DFT results

- NiSi (nickel silicide) (space group Pmmn, No. 59), (010) facet, slab thickness = 11.4 Å: vdW-DF2 calculated band-gap energy 0.00 eV [measured: bulk NiSi (Pnma): band gap 0 eV (metallic, no gap)]
- ordered Hf0.5Zr0.5O2 (100) (space group Pmmn, No. 59), slab thickness = 7.2 Å: HSE06@PBE EA 1.61 eV
- Pb3GeSi3C5 (space group P3m1, No. 156), Sb incorporated on the Pb sublattice (site 1 of 3), sublattice concentration 1/9: DFT (PBE) calculated ε(lowest unoccupied) − ε(highest occupied) 0.000 eV
- Na2Se3 (sodium selenide) (space group Cmc21, No. 36), (110) facet, slab thickness = 11.6 Å: PET-MAD-S 1.6 (machine-learned potential) surface formation energy 0.18 J m⁻²
- HfTaNbC3 (hafnium tantalum niobium carbide) (space group P3m1, No. 156), neutral C vacancy (next to 3 Hf and 3 Ta), relative to the pure elements, supercell of 24 atoms: DFT (PBEsol) ΔE_f 1.18 eV
- Mg2CdSnZn4O8 (space group P1, No. 1): SevenNet-l3i5 (machine-learned potential) transverse acoustic velocity v_T in polycrystalline form 1.993 km s⁻¹, Debye characteristic temperature from elastic data 281.4 K
- In2PSb (space group R-3m), (11-20) surface, 6.0 Å film: DFT (PBE) nearest-neighbor distance averaged over all atoms 2.750 Å, film thickness t from the outermost nuclear positions 4.137 Å, minimum atomic pair distance r_min 2.624 Å
- YTaSi2 (yttrium tantalum silicide) (space group Pmc21, No. 26), (010) facet, slab thickness = 5.3 Å: RPBE work function Φ 3.30 eV
- PtTe2 (platinum telluride) (space group P-3m1, No. 164), neutral Pt vacancy, 27 atoms/cell: rev-vdW-DF2 mean density of states in a window of roughly ±0.4 eV centred on E_F 0.433 states/eV per atom
- cuprite (Cu2O), (111) facet, slab thickness = 5.0 Å: PBEsol+D3 EA 4.56 eV [measured: Cu2O (cuprite, Pn-3m): electron affinity 3.2 eV]
- 4H-SiC, N incorporated on the C sublattice (site 2 of 2), sublattice concentration 1/16: DFT (PBE) unit cell dimension a 3.090 Å, c-axis length 10.11 Å, average bond length at the dopant site (4 nearest neighbors) 1.931 Å, per-atom volume change ΔV/V_0 -0.492 %
- 1T-PtSe2 (space group P-3m1, No. 164), nanosheet, 1 ML: r2SCAN meta-GGA calculated direct band gap 1.785 eV